Compound	Space group	System	Functional	Result	lab value
Y16Hf15GeO56	R-3m	-	DFT-r2SCAN	formation energy from the elements -3.77 eV per atom	-
LaSbS3(0 1 1) slab	Pna2_1, #33	-	DFT-r2SCAN	surface energy σ 0.30 J m⁻²	-
alpha-Fe2O3	R-3c	-	DFT-HSE06	atomic volume 10.0 A^3/atom	volume = 10.06 Å³/atom (diffraction)
Sc6Ni2Ge	Immm	(010) surface, no spin	DFT-r2SCAN	workfunction 2.83 eV	-
Ni5Zn(1 3 1) slab	Cmmm, #65	-	DFT-r2SCAN	workfunction 4.83 eV	-
InAl2Sb3	Cc	-	DFT-r2SCAN	formation energy from the elements -0.26 eV per atom	-
CoSn2	I4/mcm, #140	-	DFT-PBEsol	ρ_calc 9.25 g cm⁻³; signed distance to the hull of all other phases (positive above) 5 meV atom⁻¹; DOS at the Fermi level 0.51 per eV per atom	-
ErTi2Fe9	R-3m, #166	-	DFT-r2SCAN	ρ_calc 7.68 g cm⁻³; signed distance to the hull of all other phases (positive above) 3 meV atom⁻¹; DOS at the Fermi level 0.41 per eV per atom	-
Bi3AlO6	Cmc2_1, #36	-	DFT-HSE06	calculated minimum direct energy gap 4.18 eV; calculated band gap with SOC 3.28 eV; ρ_calc 8.05 g cm⁻³; signed distance to the hull of all other phases (positive above) 89 meV atom⁻¹	-
CaGa2O4	Pna2_1, #33	-	DFT-HSE06	calculated bandgap energy 4.86 eV	-
MgCdS2	Pmc2_1, #26	-	r2SCAN+rVV10	ρ_calc 3.51 g cm⁻³; signed distance to the hull of all other phases (positive above) 26 meV atom⁻¹; atomisation energy per atom 3.54 eV per atom	-
Ag2HgSe2	P2_1/c, #14	-	r2SCAN, harmonic	r2SCAN frequency of the lowest optical mode at Γ (negative values denote imaginary frequencies) 21 1/cm; frequency of the top phonon branch at Γ at the r2SCAN level, ignoring LO-TO splitting 223 1/cm; minimum r2SCAN phonon frequency at cell-doubling zone-boundary points (negative if imaginary) 14 1/cm; max. imag. phonon freq. (r2SCAN, listed as negative, 0 if none) 0 1/cm; maximum phonon frequency (r2SCAN) 229 1/cm; mode-averaged phonon frequency ω_avg from the r2SCAN meta-GGA 95 1/cm	-
Ca3CuAg(1 0 2) slab	P2_1/m, #11	-	r2SCAN+rVV10	surface energy σ 0.73 J m⁻²	-
La3CrTi3O12	Pm	-	r2SCAN+U	calculated minimum direct energy gap 2.18 eV; calculated band gap with SOC 2.10 eV	-
HfZr5N3	Cmmm, #65	neutral missing nitrogen atom, in the nitrogen-rich limit	DFT-r2SCAN	formation energy 4.16 eV	-
Ti8C2N3	C2/m, #12	-	DFT-PBEsol	incompressibility 194 GPa	-